La3Ti2N3O4 in Immm; PET-OMAD-S (machine-learned potential); average volume per atom 13.2 A^3/atom
trigonal Te in P3221; PBEsol+D3; lowest Γ-point phonon frequency excluding acoustic modes (imaginary reported as negative) 82.57 cm-1
Cr2PAs in P-6m2; PET-OMat-S (machine-learned potential); bulk modulus B 59 GPa
NbWO4 in Pmn21; PBE; electronic density of states near the Fermi level (within about 0.4 eV) 0.416 states/eV per atom
beta-titanium tribromide in P6_3/mcm, No. 193; PBE+D3(BJ); highest spin moment of any atom 0.218 μB
TlGaS2, sheet, -1% biaxial strain in its plane; PET-MAD-S 1.6 (machine-learned potential); E(ε) − E(0) 1.565 meV/atom; mean in-plane 2D stress (positive = tensile) -0.824 N/m
SnGe7 in Amm2, -1% uniaxial strain along [100]; PET-OMAD-S (machine-learned potential); average volume per atom 24.1 A^3/atom
wurtzite magnesium telluride, +2.4% biaxial strain in the (11-20) plane; PBE; lowest Γ-point phonon frequency excluding acoustic modes (imaginary reported as negative) 40.60 cm-1; average ε∞ 5.500; direction-averaged n(0) 2.345
monoclinic ScAgBr4 in P2/m, No. 10; PET-OMat-S+D3(BJ) (machine-learned potential); average volume per atom 28.0 A^3/atom
hexagonal BaPtBi in P-6m2, No. 187, at 2 GPa; PBEsol; average volume per atom 29.0 A^3/atom
hexagonal HfMoCN in P-6, No. 174; PW91; electronic density of states near the Fermi level (within about 0.4 eV) 0.318 states/eV per atom
tetragonal YScInN3 in I4mm, No. 107; rev-vdW-DF2; computed minimum direct energy gap 0.661 eV
Pd7Ga3 in C2/m, -3% biaxial strain in the (001) plane; r2SCAN+D3(BJ)-ATM (remark: doubtful: the average over energy may be far from the value at the Fermi level itself, and can even change the other way); electronic density of states near the Fermi level (within about 0.2 eV) 0.257 states/eV per atom
tetragonal ordered Mg0.5Zn0.5O in I-42d, No. 122; HSE06@PBE; computed minimum direct energy gap 3.788 eV; vs expt.: Mg0.5Zn0.5O (alloy, P63mc): band gap = 4.5 eV (film)
cubic nickel (Ni) in Fm-3m, No. 225; PBEsol; electronic density of states near the Fermi level (within about 0.2 eV) 1.633 states/eV per atom; mean Fermi velocity ⟨vF⟩ 2.874 10⁵ m/s; spin polarisation of the electronic states near the Fermi level -79.17 %; GH 104.2 GPa; isotropic Young's modulus in the Voigt–Reuss–Hill (VRH) scheme 270.9 GPa; C12 183.1 GPa; vs expt.: shear modulus = 76 GPa (fcc), Young's modulus = 214 GPa (293 K), C12 = 153 GPa (fcc)
hexagonal Li2Pd in P6/mmm, No. 191; PBEsol; average volume per atom 13.5 A^3/atom; vs expt.: volume = 14.09 Å³/atom (diffraction)
orthorhombic Fe3PdB2 in Fmm2, No. 42; PBEsol; electronic density of states near the Fermi level (within about 0.2 eV) 0.603 states/eV per atom; spin polarisation of the electronic states near the Fermi level -19.06 %; highest spin moment of any atom 2.179 μB
CaSnPbCl6 in P312; PBEsol; GH 9.66 GPa; isotropic Young's modulus in the Voigt–Reuss–Hill (VRH) scheme 26.27 GPa; C11 44.88 GPa; C12 28.48 GPa; C13 26.97 GPa
tetragonal Cs4F2ICl in P4/mbm, No. 127; LDA (remark: doubtful: it includes the strain energy of another functional's geometry); formation energy per atom -2.33 eV per atom
monoclinic MgH4O2Cl2 in C2/m, No. 12, +3.38% shear strain between [001] and [010]; GW (G₀W₀@PBE); computed E_gap 8.34 eV
tetragonal LaScAl2O6 in I-42m, No. 121; r2SCAN; average volume per atom 10.2 A^3/atom
tetragonal CoCuAl2 in P4/mmm, No. 123; SevenNet-l3i5 (machine-learned potential) (remark: doubtful: it relaxed to a cell whose proportions differ from the given one's by over 8%); lowest Γ-point phonon frequency excluding acoustic modes (imaginary reported as negative) 121.0 cm-1
GeSi3O8 in P2/m, +1% biaxial strain in the (001) plane; rigid-ion Morse (force field); E(ε) − E(0) 3.135 meV/atom; mean in-plane normal stress in the tension-positive convention 5.782 GPa
cubic cesium lead trichloride; PET-OMat-S (machine-learned potential); average volume per atom 37.7 A^3/atom; vs expt.: volume = 35.22 Å³/atom (diffraction)